Calculated properties

PET-OMAD-S (machine-learned potential) predicts that AlCu2Ti [#225] (at p = 4 GPa) has a volume of 13 Å³ per atom. In experiments on AlCu2Ti (Fm-3m) at ambient pressure, the volume is 13.66 Å³/atom (diffraction).
DFT-LDA predicts that Nb has a density of states within about 0.4 eV of the Fermi level of 1.332 states/eV per atom, a Drude plasma energy (mean over directions) of 9.521 eV and a resistivity times mean free path, ρλ (mean over directions) of 3.813 10⁻¹⁶ Ω m². In the lab, it shows a plasma energy of 7.21 eV (from infrared Drude fit, optical) and a product of resistivity and mean free path of 3.72 10⁻¹⁶ Ω m² (the material constant of Mayadas et al.).
PET-OMAD-S (machine-learned potential) predicts that InN4ScY2 [#99] (remark: without LO-TO splitting) has a highest zone-center phonon frequency of 614 cm⁻¹.
r2SCAN meta-GGA gives B2 PdCu [Pm-3m] (-1.5% biaxial strain in the (110) plane) a volume of 13 Å³ per atom. In the lab, unstrained PdCu (Pm-3m) shows a volume of 13.34 Å³/atom (diffraction).
DFT-LDA gives YGa2 [P6/mmm] (-0.75% biaxial strain in the (11-20) plane) a mean Fermi velocity of 6.395 10⁵ m/s.
DFT (PBEsol) gives hcp Ag [P63/mmc] (+2% uniaxial strain along [1-100]) (remark: without LO-TO splitting) a highest zone-center phonon frequency of 178 cm⁻¹.
DFT-LDA predicts that LaScO3 [P-6m2] has an elastic Debye temperature of 391.0 K.
DFT (PBEsol) predicts that BeS2SeZn2 [#156] (under biaxial strain of +1.5% in the (0001) plane) has a strain normal to the (0001) plane of -0.854 %.
DFT (PBEsol) gives As2O6Pb [#162] (constrained to the HgAs2O6 lattice) a mean distance to the nearest neighbour of 1.902 Å and a mean distance from the Pb site to its 6 nearest neighbours of 2.414 Å.
DFT (PBE) gives N2TiZr [#187] (constrained to the HfZrN2 lattice) (remark: doubtful) a mean Fermi velocity of 3.730 10⁵ m/s.
r²SCAN+D3(BJ) gives Al2PSb [P3m1] (-1.5% biaxial strain in the (0001) plane) an energy relative to the unstrained cell of 5.836 meV/atom and a mean in-plane stress, positive in tension of -2.507 GPa.
DFT (PBEsol) predicts that Pd2Si2Zr [#139] has a density of states within about 0.2 eV of the Fermi level of 0.534 states/eV per atom, a shear modulus (Hill average) of 61.43 GPa, a Young's modulus (Hill average) of 165.2 GPa, an elastic constant C11 of 223.4 GPa, an elastic constant C12 of 136.6 GPa and an elastic constant C13 of 150.5 GPa.
DFT (PBEsol) gives theta-NTa (+2.25% axial strain in the [1-100] direction) (remark: without LO-TO splitting) a highest zone-center phonon frequency of 545 cm⁻¹.
DFT (PBEsol) predicts that BLuS3 [#167] has a bulk modulus of 73 GPa.
PET-OMAD-S (machine-learned potential) predicts that Al5TaTiW [#123] has a bulk modulus of 131 GPa.
WC predicts that zinc-blende SZn has a hole mass (harmonic mean over directions) of 0.351 m_e. As measured, SZn (F-43m) has a hole mass of 0.59 m_e (zincblende, 300 K).
DFT (PBEsol) predicts that PtTe2 [#164] has a density of states within about 0.2 eV of the Fermi level of 0.412 states/eV per atom, a mean Fermi velocity of 5.823 10⁵ m/s, a shear modulus (Hill average) of 39.49 GPa, a Young's modulus (Hill average) of 99.17 GPa, an elastic constant C11 of 166.1 GPa and an elastic constant C12 of 55.17 GPa.
r2SCAN meta-GGA gives AsGa (-1.5% axial strain in the [110] direction) a calculated band gap of 0.9 eV. Measurements on unstrained AsGa (cubic, F-43m) find a band gap of 1.4 eV (298 K).
DFT (PBEsol) gives F6K2NaRh [#225] a lowest optical phonon at the zone centre (negative if imaginary) of -62.92 cm⁻¹.
DFT (PBEsol) gives Al2Hf [#139] a volume of 18 Å³ per atom.
mBJ gives quartz (O2Si) [#152] (under biaxial strain of -1% in the (0001) plane) (remark: doubtful) a hole mass (harmonic mean over directions) of 4.088 m_e.
DFT-LDA gives SeZn a Poisson's ratio (Hill average) of 0.313, a longitudinal speed of sound in a polycrystal of 4.521 km/s, a transverse speed of sound in a polycrystal of 2.359 km/s and an elastic Debye temperature of 282.3 K. Experimentally, it has a Poisson's ratio of 0.28 (sphalerite, CVD material), a longitudinal speed of sound of 4.27 km/s (298 K), a transverse speed of sound of 2.46 km/s and a Debye temperature of 271 K (calorimetric, low-temperature heat capacity).
r2SCAN meta-GGA predicts that hcp Mg [P63/mmc] has a bulk modulus of 40 GPa. Measurements on Mg (P63/mmc) find a bulk modulus of 35.4 GPa (hcp, polycrystal).
DFT (PBEsol) predicts that AlAs (at p = 2 GPa) has a volume of 22 Å³ per atom. In the lab, AlAs (F-43m) at ambient pressure shows a volume of 22.67 Å³/atom (diffraction).